Computed values

1. rhombohedral AsClMg2 (#160): PBE+D3(BJ) crystal density 2.588 g/cc, average nearest-neighbor distance 2.525 Å, a-axis lattice constant 4.355 Å, lattice parameter c 18.63 Å, mean distance d_avg of the 3 nearest atoms from the Cl site 2.641 Å
2. rhombohedral Sb: PET-OMat-S (machine-learned potential) volume 32 Å3/atom [experiment: volume 29.96 Å³/atom (4 K, diffraction)]
3. fcc Cu: PBEsol DOS near E_F (about ±0.2 eV) 0.298 states/eV per atom, mean carrier speed at the Fermi energy 10.93 10⁵ m/s, polycrystalline shear modulus in the Voigt-Reuss-Hill approximation 58.21 GPa, VRH-averaged elastic modulus E 156.2 GPa, C11 203.8 GPa, C12 144.4 GPa [experiment: shear modulus 44.1 GPa (polycrystal, 298 K, annealed), Young's modulus 125 GPa (fcc), C11 176 GPa (fcc), C12 122 GPa]
4. SnGeSi2O8 (C2): revPBE volume 17 Å3/atom
5. β-NiZn (#221): PBE volume 12 Å3/atom [experiment: volume 12.30 Å³/atom (diffraction)]
6. NbMo (Cmmm): rVV10 DOS near E_F (about ±0.2 eV) 0.672 states/eV per atom, mean carrier speed at the Fermi energy 7.149 10⁵ m/s
7. cubic BrTl (#225), with the lattice vectors of TlI: rSCAN polycrystalline shear modulus in the Voigt-Reuss-Hill approximation 4.75 GPa, VRH-averaged elastic modulus E 11.78 GPa, C11 15.03 GPa, C12 3.78 GPa, C44 4.25 GPa [experiment: unstrained BrTl (Pm-3m): shear modulus 8.9 GPa, Young's modulus 23 GPa]
8. monoclinic AlGaN2 (#6): HSE06@PBE calculated band gap 3.1 eV
9. rock-salt LaN, +3% (001) biaxial strain, out-of-plane dimension fixed: PBE+D3(BJ) ΔE vs. the undeformed cell 28.61 meV per atom, mean in-plane normal stress in the tension-positive convention 7.736 GPa
10. InAlO3 (R32): PBEsol electron effective mass m* 0.26 m₀
11. Li12Au4SO11 (Amm2), +1.5% uniaxial strain along [010]: PET-MAD-S 1.6 (machine-learned potential) volume 11 Å3/atom
12. monoclinic Al3AsP2 (#9): PBE (remark: doubtful: it includes the strain energy of another functional's geometry) E_f -0.6 eV per atom
13. rhombohedral Li2Mn3NiO8 (#166), ε_biax = -1% in the (0001) plane: PBE (remark: not the ground state) a-axis lattice constant 5.713 Å, lattice parameter c 14.60 Å, crystal density 4.410 g/cc, average nearest-neighbor distance 1.922 Å, shortest Mn–neighbor distance in the first coordination shell 1.904 Å, longest Mn–neighbour distance in the first coordination sphere 1.941 Å
14. MgZn2Te3 (P3m1), +1.6% biaxial strain in the (11-20) plane: BLYP calculated band gap 1.1 eV
15. tetragonal CdMgTe2 (#115), +1.2% strain applied along the [001] axis: PBE0@PBE calculated minimum vertical band gap 2.922 eV
16. YSi2TaO8 (I-4m2): PBEsol calculated minimum vertical band gap 3.624 eV
17. beta-Si2Sr (#141), -2.4% strain applied along the [001] axis: r2SCAN calculated band gap 0.0 eV [experiment: unstrained Si2Sr (Si2Sr type, P4332): band gap 0.04 eV (thermal gap from carrier density at 180-300 K, Hall carrier density)]
18. orthorhombic O4VW (#65): PBE E_f -2.2 eV per atom
19. tetragonal Cu2LiNaSe2 (#99): GW (G0W0@PBE) calculated band gap 0.9 eV
20. wurtzite MgTe (P63mc), -3% biaxial strain in the (0001) plane: GW (G0W0@PBE) calculated band gap 3.7 eV [experiment: unstrained MgTe (β, wurtzite, P63mc): band gap 3.49 eV (direct)]
21. BaMgPt6O8 (Pm-3): MACE-MPA-0 (machine-learned potential) (remark: without LO-TO splitting) maximum zone-center phonon frequency (no LO-TO splitting) 508 1/cm
22. hexagonal MoS2Te2W (#187): PET-OMat-S+D3(BJ) (machine-learned potential) polycrystalline shear modulus in the Voigt-Reuss-Hill approximation 38.90 GPa, VRH-averaged elastic modulus E 95.89 GPa, C11 176.5 GPa, C12 48.22 GPa, C13 16.82 GPa, C33 76.62 GPa
23. monoclinic Al6GaN8Y (#6): PBEsol electron effective mass m* 0.28 m₀
24. orthorhombic NbO5P: rSCAN (remark: doubtful: it includes the strain energy of another functional's geometry) E_f -2.8 eV per atom
25. monoclinic O6Si2Sn (#5): rev-vdW-DF2 harmonic average of the effective mass of holes over crystal directions 2.895 m₀
26. Cu2NiWO6 (R3): PET-OMat-S (machine-learned potential) volume 11 Å3/atom
27. BaSr2O3 (P-3m1), P3m1 order with 17% unlike pairs: PBEsol crystal density 5.509 g/cc, average nearest-neighbor distance 2.618 Å, a-axis lattice constant 3.707 Å, lattice parameter c 18.27 Å
28. tetragonal CuGe2SrZn (#119), ε_biax = +1.5% in the (001) plane: PET-MAD-S 1.6 (machine-learned potential) volume 19 Å3/atom
29. trigonal CCrTi (#156): optB88-vdW E_f -0.4 eV per atom
30. ScInN2 (R-3m), +1.6% uniaxial strain along [0001], other dimensions held: PBEsol calculated minimum vertical band gap 2.348 eV
31. ZrO2 (P42/nmc), -1% biaxial strain in the (001) plane: vdW-DF-cx volume 11 Å3/atom [experiment: unstrained ZrO2 (P42/nmc): volume 11.13 Å³/atom (diffraction)]
32. CdGeP2 chalcopyrite, -0.75% strain applied along the [100] axis: r2SCAN lattice parameter c 10.87 Å, crystal density 4.574 g/cc, average nearest-neighbor distance 2.391 Å, shortest Cd–neighbor distance in the first coordination shell 2.562 Å, longest Cd–neighbour distance in the first coordination sphere 2.563 Å, mean lateral strain ε_lat 0.260 % [experiment: unstrained CdGeP2 (chalcopyrite, I-42d): density 4.48 g/cm³; unstrained CdGeP2 (tetragonal, I-42d): a = 5.743, c = 10.774 Å]